* ordered Sc0.25Al0.75N (Pmn2_1), temperature: 300: Boltzmann equation in the hybrid HSE06 average lattice thermal conductivity at 300 K from the Boltzmann transport equation (HSE06) 61.97 W/(m·K), HSE06 Boltzmann-transport lattice thermal conductivity κl along the poorest-conducting direction at 300 K 53.23 W/(m·K), ratio of largest to smallest principal lattice thermal conductivity at 300 K from the phonon Boltzmann equation at the HSE06 level 1.28, mean relative phonon linewidth at 300 K (BTE, HSE06) 0.40 %, coherence fraction κC/κL at 300 K (HSE06, BTE) 1.00 %
* Na5Ge2 (R-3m): r2SCAN+rVV10 bulk modulus B 23 GPa
* Mg30FeNbO32 (P4/mmm): r2SCAN+U ΔHf -2.9 eV/atom
* AgAlSiTe4 (I-4): r2SCAN+rVV10 bulk modulus B 35 GPa
* MoPd8 (I4/mmm): r2SCAN total magnetic moment per atom 0.0 Bohr magnetons per atom
* WC-type vanadium mononitride, (10-10) surface: r2SCAN surface formation energy 3.5 J m⁻²
* Sc2ZrN3 (P-3m1), spin-orbit: if heavy: linear response in r2SCAN electron-phonon coupling constant λ 0.39
* ilmenite-type magnesium metagermanate (R-3): r2SCAN+rVV10 κ_lat along the a axis at 300 K from the phonon Boltzmann equation in r2SCAN 19.36 W/(m·K), κ_lat,b (300 K, BTE, r2SCAN) 19.36 W/(m·K), κL,c(300 K) from DFT (r2SCAN) + phonon BTE 15.63 W/(m·K), Λ at κ_cum/κL = 0.5 (r2SCAN phonon BTE, 300 K) 71.9 nm, isotope-pure κph at T = 300 K, averaged over directions (BTE, r2SCAN) 18.63 W/(m·K), proportion of heat-carrying phonon scattering due to four-phonon interactions in an r2SCAN BTE calculation at 300 K 2.9 %
* SrRh3As2 (C2/m): r2SCAN, from the Fermi surface mean plasma frequency 2.32 eV
* PdTe5 (P-3m1): r2SCAN plasma frequency anisotropy ωp,mid/ωp,max along the principal axes 1, planar-surface αs 21 %, T_vis (daylight, 10 nm thick film) 19 %, −ε1/ε2 at 633 nm 1.25, 633 nm reflectivity 80 %, ΔR between polarizations at 633 nm 1 points
* Hf4Al5 (I4/mmm), (110) surface: r2SCAN E_vac − EF 4.4 eV
* baddeleyite-type niobium oxynitride: r2SCAN computed bandgap 2.0 eV; vs observed: NbON (P21/c): optical gap = 2.1 eV (at an unstated temperature, on a film)
* Ce2ZnBi4 (P-4m2): r2SCAN (remark: the magnetic order is undecided) total magnetic moment per atom 0.0 Bohr magnetons per atom
* MgHgZn2Se4 (I-42m): AMSET without the carriers' screening of phonons (r2SCAN's bands fitted to HSE06's, with spin-orbit coupling) n-type carrier mobility at 900 K computed with AMSET 59 cm²/Vs, AMSET power factor at 900 K and optimal electron doping 3.9 μW/(cm K²), Seebeck coefficient calculated with AMSET at 900 K and an electron concentration of 10¹⁹ cm⁻³ -207 μV/K, zT_max (n-type, 900 K, assumed κ_lat) 0.28, electron mobility μe at 900 K along the second-highest-mobility axis (AMSET) 60 cm²/Vs, Fröhlich scattering rate for electrons in the pristine material at 900 K 164.2 per ps
* LaFe4Sb12 (Im-3): r2SCAN mean atomic volume 23 A^3/atom
* CdGeO3 (cadmium metagermanate) (C2/c): r2SCAN lattice contribution to the thermal conductivity at 300 K, maximized over direction (Boltzmann equation, r2SCAN functional) 4.60 W/(m·K)
* Ga2GeO5 (Pnnm), temperature: 300: HSE06 κL along c at 300 K (HSE06, phonon BTE) 5.30 W/(m·K)
* Ta6O (C2/m): r2SCAN, from the optical spectrum ωp,intra 4.19 eV
* GaGeTe (R-3m): HSE06 computed bandgap 0.9 eV
* AgCuAl2Se4 (I-4), temperature: 300: r2SCAN κL,c(300 K) from DFT (r2SCAN) + phonon BTE 1.59 W/(m·K), κL(isotopically pure)/κL(natural) − 1 (r2SCAN, 300 K) 0.48 %
* LiSrSb (Pnma): r2SCAN ρ 4.35 g/cm³, signed distance to the hull of all other phases (positive above) -79 meV per atom, cohesive energy (E_coh) 3.11 eV/atom
* AgIn3Sb2Te2 (P-4m2): Boltzmann equation in r2SCAN+rVV10 (remark: without scattering by electrons) lattice thermal conductivity anisotropy ratio κ_max/κ_min at 300 K (BTE, r2SCAN) 1.61, κ_lat along the lowest-conductivity axis (T = 300 K, BTE, r²SCAN) 1.94 W/(m·K), r²SCAN+rVV10 κl,avg at T = 300 K 2.72 W/(m·K)
* Cr3Si-type Ti3Pt, (221) surface: r2SCAN surface formation energy 2.3 J m⁻²
* Mg8Mn3O11 (R-3m): Boltzmann equation in r2SCAN+U mean relative phonon linewidth at 300 K (BTE, r2SCAN+U) 1.53 %
* Ba2W3O10 (C2/m): r2SCAN (remark: without scattering by electrons) κ_lat along the a axis at 300 K from the phonon Boltzmann equation in r2SCAN 2.57 W/(m·K), κ_lat,b (300 K, BTE, r2SCAN) 2.22 W/(m·K), κL,c(300 K) from DFT (r2SCAN) + phonon BTE 2.15 W/(m·K), isotope-pure κph at T = 300 K, averaged over directions (BTE, r2SCAN) 2.31 W/(m·K), lattice contribution to the thermal conductivity at 300 K, maximized over direction (Boltzmann equation, r2SCAN functional) 2.58 W/(m·K)
* Dy2Y2Ir3 (R-3m): Meep, on r2SCAN 365 nm extinction ratio as a wire-grid polarizer 23.7 dB, wire grid polarizer transmission (365 nm) 66 %
* Rb2CrO4 (rubidium chromate) (Pnma): HSE06 computed bandgap 4.6 eV
* Cs2Sb3Te6 (C2/m), start: r²SCAN: G0W0 from r2SCAN quasiparticle renormalization factor Z at EF from G₀W₀ on top of r²SCAN 0.663, band narrowing at EF from r2SCAN to G0W0 -4 %, r2SCAN+G0W0 occupied QP bandwidth 5.07 eV
* spinel cadmium indate (Fd-3m), temperature: 300, mass of: Cd, mass: 65.4: Boltzmann equation in r2SCAN, with Cd's mass set to 65.4 r2SCAN Boltzmann-transport lattice thermal conductivity κ_lat at 300 K, averaged over x, y and z, with the mass of one element artificially changed 18.39 W/(m·K), maximum directional κL at 300 K from the r2SCAN phonon Boltzmann transport equation with one element's mass modified 18.39 W/(m·K), minimum over directions of the lattice thermal conductivity κl at 300 K from r2SCAN Boltzmann transport with mass substitution on one element 18.39 W/(m·K), r2SCAN-BTE phonon thermal conductivity anisotropy factor (highest/lowest direction) at 300 K after changing the atomic mass of one element 1.00, mean phonon thermal conductivity of the isotopically pure crystal at 300 K from the Boltzmann transport equation in r2SCAN, with the mass of one element altered 18.48 W/(m·K), r²SCAN BTE mode-averaged phonon linewidth normalized by frequency at 300 K with mass substitution on one element 1.33 %
* ordered Bi2Se1.5S1.5 (Pmc2_1): derived from AMSET without the carriers' screening of phonons (r2SCAN's bands fitted to HSE06's, with spin-orbit coupling), and from the phonons' Boltzmann equation (r2SCAN+rVV10) peak p-type ZT at 600 K with the lattice thermal conductivity scaled from 300 K 0.217
* TaCrB4 (P6/mmm), (11-24) surface: r2SCAN surface formation energy 2.5 J m⁻²
* orthorhombic barium orthosilicate: r2SCANh ion-clamped dielectric constant 3.25, frequency of the lowest-lying optic mode at the zone centre 48 cm⁻¹, highest phonon frequency at Γ with the non-analytical term correction 993 cm⁻¹